Calculated properties

At the PBE+D3(BJ) level, Bi2Sb2Se3Te3 (Cm) shows a volume of 29.2 Å³/atom.
According to DFT (PBE), LT-PtTiGe (+1.6% uniaxial strain along [001]) has a theoretical smallest direct gap of 1.684 eV.
At the DFT (PBE) level, NiTbSi₂ (Cmcm) (on the lattice of LaNiSi2) shows a density of states within about 0.2 eV of the Fermi level of 1.452 states/eV per atom, a spin polarisation near the Fermi level of -69.80 % and a largest spin moment on one atom of 5.721 μB.
According to PBE+D3(BJ), WNbSe₄ (P6̄m2) (-1.2% biaxial strain in the (0001) plane) has a lattice constant a of 3.308 Å, a lattice constant c of 12.71 Å, a density of 8.173 g/cm³, a mean distance to the nearest neighbour of 2.556 Å, a shortest distance from W to its first shell of neighbours of 2.539 Å and a longest distance from W to its first shell of neighbours of 2.539 Å.
At the DFT (PBEsol) level, Ni₆FeMn (P4/mmm) (-3% biaxial strain in the (001) plane, other dimensions held) shows a density of states within about 0.2 eV of the Fermi level of 0.791 states/eV per atom, a spin polarisation near the Fermi level of -23.43 %, a largest spin moment on one atom of 3.058 μB, an energy relative to the unstrained cell of 31.08 meV/atom and a mean in-plane stress, positive in tension of -16.71 GPa.
According to DFT (r2SCAN), Si₄C₃Ge (Amm2) (+1% uniaxial strain along [001]) has a lattice constant a of 3.200 Å, a lattice constant b of 6.645 Å, a lattice constant c of 9.534 Å, a density of 3.620 g/cm³, a mean distance to the nearest neighbour of 1.960 Å and a shortest distance from Ge to its first shell of neighbours of 2.219 Å.
At the DFT (PBEsol) level, HfW7N8 (Cmmm) (on the lattice of HfNb7N8) shows a density of states within about 0.4 eV of the Fermi level of 0.505 states/eV per atom.
At the DFT (PBEsol) level, an ultrathin sheet of cupric oxide (CuO) shows a mean distance to the nearest neighbour of 1.923 Å, a height between the outermost atoms of 0.499 Å, a lattice constant a of 3.814 Å and a mean distance from the Cu site to its 4 nearest neighbours of 1.923 Å.
According to WC, NbGa2 (P6/mmm) has a theoretical band gap of 0.00 eV.
At the rev-vdW-DF2 level, Ti₃SSe₅ (P3m1) shows a volume of 21.0 Å³/atom.
Measurements on Cu5Y (P6/mmm) find a volume of 14.76 Å³/atom (diffraction). At the RPBE level, CaCu5-type Cu₅Y (P6/mmm) shows a volume of 15.6 Å³/atom.
At the DFT (r2SCAN) level, Si2GeSn (Pm) (+4.5% biaxial strain in the (010) plane) (remark: without LO-TO splitting) shows a highest zone-center phonon frequency of 411 cm-1.
Measurements on InTe (Fm-3m) find a volume of 29.22 Å³/atom (diffraction). According to DFT (LDA), InTe (R3m) has a volume of 33.3 Å³/atom.
According to MACE-MPA-0 (machine-learned potential), VTi₃Si₄ (Pmmm) has a volume of 14.1 Å³/atom.
According to TPSS, Cd₂Be (Amm2) has a theoretical band gap of 0.00 eV.
According to LAK, Ti₂ZrN₃ (P3̄m1) (+1.5% uniaxial strain along [0001], other dimensions held) has a density of states within about 0.2 eV of the Fermi level of 0.373 states/eV per atom.
As measured, ZrO2 (cubic, Fm-3m) at ambient pressure has a band gap of 5.7 eV. According to hybrid DFT (HSE06), ZrO2 (Fm-3m) (at 16 GPa) has a theoretical band gap of 5.29 eV.
At the PBE+D3 level, ordered MgS₀.₅Se₀.₅ (R3m) shows an elastic constant C33 of 86.08 GPa, an elastic constant C44 of 14.70 GPa, a Poisson's ratio (Hill average) of 0.354, a longitudinal speed of sound in a polycrystal of 5.326 km/s, a transverse speed of sound in a polycrystal of 2.531 km/s and an elastic Debye temperature of 291.1 K.
At the PBE+D3 level, an ultrathin sheet of ordered AlSe₀.₅S₀.₅ (-1.5% biaxial strain in its plane) (remark: doubtful) shows an ionization energy of 6.10 eV.
At the HSE06@PBE level, Al3P2As (P3m1) (+1% uniaxial strain along [0001]) shows a theoretical band gap of 1.99 eV.
According to DFT (r2SCAN), Mg4GeSiO8 (P3m1) (-0.8% uniaxial strain along [0001]) has a volume of 10.6 Å³/atom.
According to DFT (r2SCAN), Hg₂La (P6/mmm) (-3% biaxial strain in the (0001) plane) has a lowest optical phonon at the zone centre (negative if imaginary) of 40.97 cm⁻¹.
At the DFT (LDA) level, MoNbN₂ (P3̄m1) (+1% biaxial strain in the (11-20) plane) shows a density of states within about 0.2 eV of the Fermi level of 0.406 states/eV per atom.
At the DFT (PBE) level, GaBNSb (P3m1) (+1.8% shear strain between [11-20] and [1-100]) shows a theoretical band gap of 0.00 eV.
In the lab, CuAu (P4/mmm) shows a volume of 14.39 Å³/atom (diffraction). At the PBEsol+D3(BJ) level, L10 CuAu (P4/mmm) shows a volume of 13.9 Å³/atom.
At the DFT (PBEsol) level, Cs₃Cl₂Br (Immm) shows a formation energy of -1.97 eV/atom.
At the DFT (PBE) level, CsNaCl2 (Cmcm) shows a theoretical smallest direct gap of 4.674 eV.
At the rev-vdW-DF2 level, Al3B5N8 (C2) (+3% biaxial strain in the (100) plane, other dimensions held) shows a mean in-plane stress, positive in tension of 20.20 GPa.
When Cs2Se3 (Cmc21) is measured, the volume is 37.86 Å³/atom (diffraction). According to DFT (PBEsol), Cs2Se3 (Cmc21) has a volume of 36.0 Å³/atom.
In the lab, TiO2 (anatase, I41/amd) shows a smallest direct gap of 3.5 eV. According to DFT (LDA), titanium dioxide (TiO₂) (P3₁21) has a theoretical smallest direct gap of 3.454 eV.
At the DFT (PBEsol) level, HfSnSiO₆ (P2) (at 4.5 GPa) shows a lattice constant a of 5.320 Å, a lattice constant b of 6.339 Å, a lattice constant c of 5.662 Å, a density of 4.165 g/cm³, a mean distance to the nearest neighbour of 1.745 Å and a shortest distance from Sn to its first shell of neighbours of 1.915 Å.
According to DFT (PBEsol), Hg₃Ni₄Si₃ (Pm) has a density of states within about 0.2 eV of the Fermi level of 0.294 states/eV per atom.